Simulation summary

Formula	Symmetry	Case	Functional	Cell volume per atom [A^3/atom]	expt.
hexagonal CoSi2Al6	P-62m	-	BEEF-vdW	15.3	-
Ti2V3C4	C2/m	at 4 GPa	PET-OMAD-S (machine-learned potential)	9.9	-
cubic AlB3N4	P-43m	under uniaxial strain of -1.5% in the [111] direction	GFN1-xTB (tight binding)	7.2	-
Sc3InBN5	Imm2	-	PET-OMAD-S (machine-learned potential)	11.0	-
monoclinic MoSnS2Se2	Pm	-	r2SCAN+rVV10	22.8	-
BaMgTe2	Cmcm	-	PET-OMat-S (machine-learned potential)	37.6	-
alpha-Ti	P63/mmc	-	r2SCAN	17.4	volume 17.64 Å³/atom (diffraction)
tetragonal MoMnFeAl	P4mm	-	MACE-MPA-0 (machine-learned potential)	12.8	-
cubic NbFe2In	Fm-3m	ε_biax = +1% in the (110) plane	HSE06	14.2	-
tetragonal RbK3Na4S4	I4mm	-	MACE-MPA-0 (machine-learned potential)	27.0	-
monoclinic MgZn3S2Te2	C2	-	MACE-MPA-0 (machine-learned potential)	25.4	-
trigonal Sr2CdI6	P-31m	under an applied pressure of 4.5 GPa	rVV10	35.7	-